DFT results

According to Buckingham (force field), orthorhombic TiO₂ (titanium dioxide) (Pnma, no. 62) has an atomic volume of 17.1 Å³ per atom. Experiment gives TiO2 (P42/mnm) a volume of 10.40 Å³/atom (diffraction). According to PET-OMat-S (machine-learned potential), Al5In3Ga4As12 (P1) has an atomic volume of 25.0 Å³ per atom. At the spline MEAM (force field) level, omega-phase titanium shows an atomic volume of 17.2 Å³ per atom. Experiment gives Ti (P63/mmc) a volume of 17.64 Å³/atom (diffraction). At the GGA-PBE level, monoclinic AlGaO₃ shows an atomic volume of 10.4 Å³ per atom. According to revPBE+D3, monoclinic Mg₂CdHgI₈ (Pm, no. 6) has an atomic volume of 40.3 Å³ per atom. At the MACE-MPA-0 (machine-learned potential) level, tetragonal GeSiO₄ (P-42₁m, no. 113) shows an atomic volume of 8.9 Å³ per atom. At the PET-MAD-S 1.6 (machine-learned potential) level, monoclinic Ge₃Si₅C₄ (Pm, no. 6) shows an atomic volume of 13.6 Å³ per atom. At the PET-OMat-S (machine-learned potential) level, rhombohedral Sn₂CGe (R3m, no. 160) shows an atomic volume of 22.8 Å³ per atom.